Computed values

MACE-MPA-0 (machine-learned potential) run on Li₂ScSbS₄ [C2/m] finished: V/N = 19.4 Å³/atom
r²SCAN+D3(BJ) run on silver nitrite [Imm2] finished: V/N = 12.9 Å³/atom [lab value: volume 14.10 Å³/atom (diffraction)]
PET-OMat-S (machine-learned potential) run on CoAgSn₂ [Pmn2₁] finished: V/N = 20.1 Å³/atom
DFT-PBE run on CoCu₂Au₃In₆ [P2/m] finished: V/N = 21.1 Å³/atom
DFT-r2SCAN run on ordered Sn₀.₅Ge₀.₅ [F4̄3m] finished: V/N = 28.7 Å³/atom
SevenNet-0 (machine-learned potential) run on silicon dioxide [P2₁] finished: V/N = 15.7 Å³/atom [lab value: SiO2 (P3221): volume 12.57 Å³/atom (diffraction)]
DFT-PBEsol run on ordered Hf₀.₂₅Zr₀.₅Ti₀.₂₅O₂ [C222] finished: V/N = 13.4 Å³/atom
MACE-MPA-0 (machine-learned potential) run on PtCuAl₂ [P2₁] finished: V/N = 14.1 Å³/atom